Simulation summary

DFT (PBE) gives HfVO4 in I-4m2 ((001) in-plane biaxial strain of -1%) a calculated energy band gap of 0.00 eV.
SevenNet-l3i5 (machine-learned potential) predicts that ordered Mg2Ge0.5Si0.5O4 in P3m1 ((10-10) in-plane biaxial strain of +0.75%) has a volume per atom of 11.2 Å^3/atom.
r2SCAN meta-GGA predicts that PbSrHf2O6 in I-42m has an E_f of -3.20 eV atom⁻¹.
DFT (PBE) gives ordered Ba0.5Sr0.5Sb2O6 in P2/m (-2.25% biaxial strain in (001), no Poisson relaxation) a me* of 0.43 m0.
DFT (PBEsol) gives Ge3S2Se in I4/mmm an E_f of -0.27 eV atom⁻¹.
DFT (PBE) predicts that Sr2MnOsO6 in P4/mmm has a D(E) averaged from about 0.2 eV below to about 0.2 eV above EF of 0.442 states/eV per atom, a spin polarization near EF of 33.29 % and a largest local magnetic moment (spin contribution) of 3.190 μ_B.
GFN1-xTB (tight binding) gives ordered Ga0.4Al0.6P0.4As0.6 in Imm2 ((100) in-plane biaxial strain of -1%) a volume per atom of 21.9 Å^3/atom.
DFT (PBEsol) gives CoIrNi2Si8 in R-3m (-1% uniaxial strain along [0001]) a cell parameter a of 3.850 angstrom, a cell length c of 37.44 angstrom, a ρ of 6.148 g cm⁻³, a mean nearest-neighbor separation of 2.312 angstrom, a shortest Ni nearest-neighbour distance of 2.305 angstrom and a maximum distance from Ni to its first-shell neighbors of 2.351 angstrom.
GFN1-xTB (tight binding) gives Ga3NO3 in P63/m (+2.4% biaxial strain in (10-10), no Poisson relaxation) a strain-induced change in total energy of 9.977 meV atom⁻¹ and a mean biaxial stress (tension positive) of 4.514 GPa.
rev-vdW-DF2 gives ZrSi2C2Sn in P3m1 a D(E) averaged from about 0.2 eV below to about 0.2 eV above EF of 0.538 states/eV per atom.
DFT (PBE) gives Ga2AlN3 in P3m1 (+0.5% biaxial strain in the (0001) plane) a hole effective mass (harmonic mean over directions) of 0.592 m0, a strain-induced change in total energy of 0.747 meV atom⁻¹ and a mean biaxial stress (tension positive) of 2.125 GPa.
PET-OMat-S (machine-learned potential) predicts that Fe5CoSe6 in P-3m1 has an E_f of -0.08 eV atom⁻¹.
rSCAN predicts that SnPbGe2 in P-4m2 (remark: doubtful: it includes the strain energy of another functional's geometry) has an E_f of 0.15 eV atom⁻¹.
PBE0 gives Bi3InS3Se3 in R3m (+2% biaxial strain in the (001) plane, other dimensions held) a calculated smallest direct gap of 1.547 eV.
DFT-LDA gives GeSi5 in P3m1 (under 2 GPa) a calculated energy band gap of 0.56 eV.
GFN1-xTB (tight binding) gives ordered Ge0.75Si0.25 in P-3m1 (+2% biaxial strain in (11-20), no Poisson relaxation) (remark: without LO-TO splitting) a highest optical phonon frequency at Γ of 300 cm⁻¹.
DFT (PBEsol) gives SnGeBi2Te5 in Cm an E_f of -0.15 eV atom⁻¹.
MACE-MPA-0 (machine-learned potential) gives Al2YLuO6 in Pm a K0 of 171 GPa.
SevenNet-l3i5 (machine-learned potential) predicts that ordered Ga0.5Al0.5As0.5Sb0.5 in P3m1 has a volume per atom of 26.4 Å^3/atom.
DFT (PBEsol) gives Fe2CoNi in P4/mmm a lowest zone-center optical phonon frequency (negative if imaginary) of 190.6 cm⁻¹.
r2SCAN meta-GGA predicts that ordered Ga0.2Al0.8P in Imm2 (under uniaxial strain of +1% in the [010] direction) has a me* of 0.34 m0.
PET-OMat-S (machine-learned potential) gives Zr3Nb3SnSb in R3 (+1.12% shear strain between [1-100] and [0001]) a strain-induced change in total energy of 0.312 meV atom⁻¹ and a shear stress σs of 0.447 GPa.
PET-OMat-S (machine-learned potential) gives WSnC2 in P3m1 (remark: without LO-TO splitting) a highest optical phonon frequency at Γ of 687 cm⁻¹.
DFT (PBE) gives HfTaNbC3 in P3m1 a D(E) averaged from about 0.4 eV below to about 0.4 eV above EF of 0.288 states/eV per atom.
PBE+D3(BJ) gives TaMoSe4 in P-6m2 (-2.25% biaxial strain in the (0001) plane, other dimensions held) a D(E) averaged from about 0.2 eV below to about 0.2 eV above EF of 0.449 states/eV per atom, a strain-induced change in total energy of 15.22 meV atom⁻¹ and a mean biaxial stress (tension positive) of -5.340 GPa.
DFT (PBEsol) gives zinc-blende ZnS in F-43m (under uniaxial strain of +1.5% in the [111] direction) a lowest zone-center optical phonon frequency (negative if imaginary) of 273.2 cm⁻¹, an average electronic part of the relative permittivity of 6.072, a static refractive index n(0) averaged over directions of 2.464 and a refractive index difference ne − no of 0.020. In the lab, unstrained ZnS (sphalerite, F-43m) shows an electronic permittivity of 5.2. In the lab, unstrained ZnS (wurtzite, P63mc) shows a size of the birefringence of 0.02. In the lab, unstrained ZnS (zincblende, F-43m) shows a refractive index of 2.37 (average index).
PET-MAD-S 1.6 (machine-learned potential) predicts that Hf2NbCN2 in Imm2 has an E_f of -1.50 eV atom⁻¹.
MACE-MPA-0+D3(BJ) (machine-learned potential) gives KNbS3 in R3m a C11 of 77.47 GPa, a C12 of 47.37 GPa, a C13 of 34.70 GPa, a C33 of 75.95 GPa and a C44 of -0.82 GPa.
PET-MAD-S 1.6+D3(BJ) (machine-learned potential) gives Ge2O3H2 in R-3 ([11-20]–[1-100] shear strain: +1.5%) a strain-induced change in total energy of 0.043 meV atom⁻¹ and a shear stress σs of 0.080 GPa.
DFT (PBE) gives CuCrAsI in R3m ((0001) in-plane biaxial strain of +2%) a D(E) averaged from about 0.2 eV below to about 0.2 eV above EF of 0.266 states/eV per atom, a mean magnitude of the group velocity on the Fermi surface of 2.178 10⁵ m/s, a spin polarization near EF of 99.58 %, a largest local magnetic moment (spin contribution) of 3.169 μ_B, a strain-induced change in total energy of 3.208 meV atom⁻¹ and a mean biaxial stress (tension positive) of 1.102 GPa.
DFT-LDA gives Fe3Sn in Pm-3m a magnetic moment per atom of 1.71 μB per atom. When Fe3Sn (P63/mmc) is measured, the net moment is 1.7 μB/atom (at 2 K, by SQUID magnetometry, on a single crystal).
vdW-DF-C09 predicts that ScB7P8 in Imm2 (remark: doubtful: it includes the strain energy of another functional's geometry) has an E_f of 0.26 eV atom⁻¹.